Computed values

crystal	symmetry	system	observed	method	remark	result
Sn4SSe5Te2	P3m1	+1% (0001) biaxial strain	-	PBE+D3(BJ)	doubtful	energy relative to the unstrained cell 1.281 meV/atom
trigonal Se	P3_221	-	bulk modulus = 9.1 GPa (hexagonal, 298 K)	r2SCAN meta-GGA	-	bulk modulus 14 GPa
CrC2	P6/mmm	in the CrB2 lattice	-	DFT (PBE)	-	density of states within about 0.2 eV of the Fermi level 0.527 states/eV per atom; mean Fermi velocity 4.622 10⁵ m/s; spin polarisation near the Fermi level 27.09 %; largest spin moment on one atom 2.401 μB
SnSi3	Pmma	+3% uniaxial strain along [010]	-	DFT (PBE)	-	uniaxial stress, positive in tension 2.472 GPa
portlandite (CaH2O2)	-	-	-	HSE06 hybrid DFT	-	calculated smallest direct gap 5.940 eV
Al2CuAg	P4mm	-	-	r2SCAN meta-GGA	-	density of states within about 0.2 eV of the Fermi level 0.345 states/eV per atom
Sn3Ge4Te7	C2/m	-3% (010) biaxial strain	-	PET-MAD-S 1.6 (machine-learned potential)	-	energy relative to the unstrained cell 14.98 meV/atom; mean in-plane stress, positive in tension -2.900 GPa
Au	-	-	density = 19.3 g/cm³ (fc cubic, 293 K), a = 4.079 Å (fcc, 298 K, X-ray diffraction)	DFT (PBE)	-	density 18.26 g/cm³; mean distance to the nearest neighbour 2.937 Å; lattice constant a 4.154 Å; mean distance from the Au site to its 12 nearest neighbours 2.937 Å
ZrHfPb2O6	P4/mmm	-	-	DFT (PBE)	-	lowest optical phonon at the zone centre (negative if imaginary) -117.8 cm⁻¹
MoNbTa2C4	C2/m	-	-	DFT (PBEsol)	-	volume 10.8 Å³/atom
BaCaHf2O6	I-42m	-	-	MACE-MPA-0 (machine-learned potential)	-	energy of formation -3.50 eV/atom
InVSe4	Pmn21	+1.6% biaxial strain in the (001) plane, other dimensions held	-	PBE+D3(BJ)	-	energy relative to the unstrained cell 3.948 meV/atom; mean in-plane stress, positive in tension 1.889 GPa
SiSn	C2/c	-1% (001) biaxial strain	-	r2SCAN meta-GGA	-	volume 26.5 Å³/atom
Au2Cu	P-3m1	-0.75% biaxial strain in the (0001) plane	-	PBE+D3(BJ)	-	density of states within about 0.2 eV of the Fermi level 0.289 states/eV per atom; mean Fermi velocity 11.38 10⁵ m/s; energy relative to the unstrained cell 1.417 meV/atom; mean in-plane stress, positive in tension -1.965 GPa
Ga3PAs2	P6_3mc	-	-	GLLB-SC	-	calculated band gap 1.12 eV
PdO2	I4_1/amd	-	-	DFT-LDA	-	density of states within about 0.2 eV of the Fermi level 0.568 states/eV per atom
Nb5TaAs2P4	Imm2	+0.5% (001) biaxial strain	-	DFT (PBEsol)	-	lattice constant a 3.371 Å; lattice constant b 3.374 Å; lattice constant c 34.07 Å; density 7.878 g/cm³; mean distance to the nearest neighbour 2.536 Å; shortest distance from Nb to its first shell of neighbours 2.513 Å
Ge2SSe	R-3m	-	-	SevenNet-l3i5 (machine-learned potential)	-	bulk modulus 55 GPa
Ge2Si3C3Sn2	R3m	under biaxial strain of +2% in the (0001) plane, other dimensions fixed	-	DFT (PBEsol)	-	mean distance to the nearest neighbour 2.112 Å; shortest distance from Sn to its first shell of neighbours 2.193 Å; longest distance from Sn to its first shell of neighbours 2.233 Å
TiZrBa2O6	P4/mmm	-	-	DFT (PBEsol)	doubtful	hole mass (harmonic mean over directions) 1.276 m_e
Ag5CuSn6	P-3m1	-1.5% biaxial strain in the (0001) plane, other dimensions held	-	CHGNet 0.3.0 (machine-learned potential)	-	energy relative to the unstrained cell 4.100 meV/atom; mean in-plane stress, positive in tension -1.859 GPa
hcp Fe	P6_3/mmc	+3% strain applied along the [11-20] axis	-	PW91	doubtful	density of states within about 0.2 eV of the Fermi level 1.307 states/eV per atom; mean Fermi velocity 3.467 10⁵ m/s; energy relative to the unstrained cell 12.17 meV/atom; uniaxial stress, positive in tension 12.11 GPa
NiCoMn	P3m1	+1.5% (0001) biaxial strain	-	r2SCAN meta-GGA	doubtful	net moment 1.85 μB/atom
Si2CGe	Pmm2	-	-	DFT (PBEsol)	-	density of states within about 0.2 eV of the Fermi level 0.127 states/eV per atom
Al4Ag	P-6m2	+1% (11-20) biaxial strain	-	r²SCAN+D4	-	calculated band gap 0.00 eV
Sn2Cu5Ag	Pmm2	-	-	DFT (PBEsol)	-	calculated band gap 0.00 eV
HfCoCuAl	Pmm2	-	-	DFT (PBEsol)	-	energy of formation -0.15 eV/atom
wurtzite SiC	-	-1.5% strain applied along the [11-20] axis	unstrained SiC (α, wurtzite, P63mc): electron mass = 0.6 m_e	GLLB-SC	-	mean electron mass 0.37 m_e
L10 NiFe	P4/mmm	+2.4% biaxial strain in the (001) plane	-	MACE-MPA-0 (machine-learned potential)	-	energy relative to the unstrained cell 10.15 meV/atom; mean in-plane stress, positive in tension 5.424 GPa
AlTi	P-6m2	-	-	DFT (PBEsol)	-	lowest optical phonon at the zone centre (negative if imaginary) 183.1 cm⁻¹
L10 FePt	-	-	net moment = 1.7 μB/atom	DFT (PBEsol)	not the ground state	net moment 0.00 μB/atom
TaNbCo6	P-6m2	+1.5% uniaxial strain along [11-20], other dimensions held	-	DFT (PBE)	-	density of states within about 0.2 eV of the Fermi level 1.018 states/eV per atom; energy relative to the unstrained cell 3.133 meV/atom; uniaxial stress, positive in tension 5.718 GPa